DFT results

- InGaAlP3 (0 1 0) surface [Cm], 4.0 Å film: GGA-PBE calculated lowest direct bandgap 2.081 eV
- ScPO4 (1 0 0) surface [I-4], 8.6 Å film: PBE0 calculated lowest direct bandgap 4.962 eV
- CaMgS2 (10-10) surface [R-3m], 6.7 Å film: WC calculated lowest direct bandgap 1.867 eV
- wurtzite BN: r²SCAN calculated lowest direct bandgap 8.908 eV; vs measured: BN (hexagonal (layered), P63/mmc): smallest direct gap = 6.42 eV (film, 300 K, photocurrent excitation spectroscopy)
- fluorite SrF2 (1 1 0) surface [Fm-3m], 10.0 Å film: LDA calculated lowest direct bandgap 5.697 eV
- Ag2Na2OTe (1 0 0) surface [Cmm2], 12.2 Å film: GGA-PBE calculated lowest direct bandgap 1.218 eV
- CaAl2Si2-type BaCd2As2: GGA-PBEsol calculated lowest direct bandgap 0.292 eV; vs measured: band gap = 0.73 eV (powder, photoluminescence)
- Al2GeSiO7 (0 1 0) surface [Cm], 3.9 Å film: HSE06@PBE calculated lowest direct bandgap 2.952 eV
- Si2CGe (1 0 0) surface [Pmn2_1], 3.4 Å film: GGA-PBEsol calculated lowest direct bandgap 1.049 eV
- brookite TiO2 [Pbca], (010) surface, 13.9 Å film: GGA-PBEsol calculated lowest direct bandgap 2.187 eV; vs measured: bulk TiO2 (brookite, Pbca): band gap = 3.0 eV
- CdPbSTe (11-20) surface [R3m], 6.3 Å film: HSE06@PBE calculated lowest direct bandgap 2.659 eV
- diamond cubic Si: HSE calculated lowest direct bandgap 3.328 eV; vs measured: smallest direct gap = 3.48 eV
- CdZn2Te3 (11-20) surface [P3m1], 6.7 Å film: HSE06@PBE calculated lowest direct bandgap 2.347 eV
- CdZn2Se3 (0 1 0) surface [Imm2], 6.2 Å film: PBEsol+D3(BJ) calculated lowest direct bandgap 1.953 eV
- ordered W0.5Mo0.5STe [Cm]: vdW-DF2 calculated lowest direct bandgap 1.300 eV
- wurtzite MgTe [P63mc], (11-20) surface, 6.8 Å film: LDA calculated lowest direct bandgap 2.601 eV; vs measured: bulk MgTe (β, wurtzite, P63mc): band gap = 3.49 eV (direct)
- TiSiC2 [R3m], (11-20) surface, 4.8 Å film: HSE calculated lowest direct bandgap 0.878 eV
- ordered Cd0.5Hg0.5Se0.25Te0.75 (11-20) surface [P3m1], 9.1 Å film: GGA-PBEsol calculated lowest direct bandgap 1.040 eV
- ordered CuAl0.5Ga0.5O2 [P-3m1]: r2SCAN+D3(BJ)-ATM calculated lowest direct bandgap 2.686 eV
- tetragonal SrHfO3 (1 0 0) surface, 5.7 Å film: r²SCAN calculated lowest direct bandgap 4.383 eV; vs measured: SrHfO3 (Pnma): band gap = 6.1 eV (film, spectroscopic ellipsometry)
- Al2GaP2As [P3m1], (11-20) surface, 7.8 Å film: PW91 calculated lowest direct bandgap 1.454 eV
- ordered Sn0.25Si0.25Ge0.5 (1 1 0) surface [I-42d], 4.2 Å film, hydrogen-capped: LDA calculated lowest direct bandgap 2.090 eV
- InGaAlAs3 [Cm], (010) surface, 4.2 Å film: HSE06@PBE calculated lowest direct bandgap 2.464 eV
- TaNbO5 [P2_1/m]: GGA-PBE calculated lowest direct bandgap 2.738 eV
- rock salt CsCl (0 0 1) surface, 6.9 Å film: HSE06@PBE calculated lowest direct bandgap 5.897 eV; vs measured: bulk CsCl (Pm-3m): band gap = 8.3 eV
- GaInO3 (11-20) surface [R3c], 10.5 Å film: HSE06@PBE calculated lowest direct bandgap 2.919 eV; vs measured: bulk GaInO3 (β-Ga2O3 type, C2/m): band gap = 3.3 eV (approximate)
- wurtzite ZnTe (10-10) surface, 7.4 Å film: HSE06@PBE calculated lowest direct bandgap 2.629 eV; vs measured: ZnTe (P63mc): band gap = 2.3 eV (nanostructure, micro-photoluminescence of single nanowires at room temperature)
- WSSe [R3m], sheet, 2 layers: PBEsol+D3(BJ)-ATM calculated lowest direct bandgap 1.435 eV; vs measured: WSSe (alloy, P63/mmc): optical gap = 1.77 eV (1 layer, micro-photoluminescence peak)
- LiNbO3, film, in (10-11) orientation,, about 9 Å thick, with Se for the outermost O: LDA calculated lowest direct bandgap 2.082 eV
- YAlInN3 (11-20) surface [P3m1], 8.1 Å film: r2SCAN0 calculated lowest direct bandgap 2.852 eV
- MoSTe [Cm], two-dimensional (2D) nanosheet, 3 layers: r²SCAN calculated lowest direct bandgap 1.163 eV
- epsilon-InSe, two-dimensional (2D) nanosheet, 2 layers: PBE+D3(BJ) calculated lowest direct bandgap 1.149 eV; vs measured: InSe (P-6m2): optical gap = 1.9 eV (film, 2 layers, 300 K, photoluminescence)